Computed values

TiNb intermetallic (space group R-3m)
functional: rev-vdW-DF2
remark: doubtful: it includes the strain energy of another functional's geometry
structural energy difference relative to the P3m1 form: 20.00 meV per atom

SnMoO5 (tin molybdenum oxide) (space group Amm2)
functional: DFT (PBEsol)
atomic volume: 13.9 A^3/atom

InN (indium nitride) (space group P63/mmc)
functional: DFT (PBE)
atomic volume: 13.8 A^3/atom
observed: InN (P63mc): volume = 15.39 Å³/atom (diffraction)

MnZnCo4S8 (manganese zinc cobalt sulfide) (space group F-43m)
functional: DFT (PBE)
E_f: -0.50 eV atom⁻¹

CrMoN2 (space group P-3m1), +1.5% biaxial strain in the (0001) plane
functional: DFT (PBE)
remark: doubtful
a-axis length: 2.837 Å
c lattice constant: 5.354 Å
calculated density: 7.830 g/cm^3
mean nearest-neighbor separation: 2.086 Å
minimum first-shell distance around N: 2.056 Å
longest N bond length in the first coordination shell: 2.177 Å

ordered WVSe0.5Te3.5 (space group P3m1)
functional: rev-vdW-DF2
magnetic moment per atom: 0.14 μB per atom

LaMg2Te3F (space group P-6m2)
functional: DFT (PBEsol)
hole eff. mass (directional harmonic avg.): 0.423 m₀
G_H: 31.19 GPa
aggregate Young's modulus Y (VRH): 79.83 GPa
elastic modulus C11: 109.0 GPa
elastic modulus C12: 48.16 GPa

TaAl intermetallic (space group P4/mmm)
functional: DFT (PBEsol)
near-Fermi-level density of states (DOS, window half-width ≈ 0.2 eV): 0.360 states/eV per atom
relative energy E_rel vs. the CuPt-type polymorph: -161.2 meV per atom

HfSrCO (space group R3m), -2.4% biaxial strain in the (0001) plane
functional: RPBE
calculated VBM–CBM gap: 0.77 eV

PbSn4Te5 (lead tin telluride) (space group I4/mmm), +2% biaxial strain in the (100) plane
functional: r2SCAN meta-GGA
atomic volume: 33.8 A^3/atom

ordered AlSb0.25As0.75 (space group P-43m), on the lattice of Ga4SbAs3
functional: PBE+D3(BJ)
calculated VBM–CBM gap: 0.73 eV

HfTiCN (space group R3m), +1.2% uniaxial strain along [1-100]
functional: DFT (PBE)
atomic volume: 11.2 A^3/atom

TiMnPb2Si2 (titanium manganese lead silicide) (space group C2/m)
functional: DFT (PBEsol)
magnetic moment per atom: 0.56 μB per atom

K2Hg3Ge2S8 (space group C2), +1.12% shear strain between [001] and [010]
functional: DFT (PBE)
mean nearest-neighbor separation: 2.413 Å
minimum first-shell distance around Ge: 2.189 Å
longest Ge bond length in the first coordination shell: 2.283 Å

zinc-blende MgO
functional: r2SCAN meta-GGA
atomic volume: 11.8 A^3/atom
observed: MgO (Fm-3m): volume = 9.35 Å³/atom (300 K, diffraction)

HfTaGe2 (hafnium tantalum germanide) (space group P4/mmm)
functional: TPSS
near-Fermi-level density of states (DOS, window half-width ≈ 0.2 eV): 0.489 states/eV per atom
average band velocity magnitude at E_F: 5.138 10⁵ m/s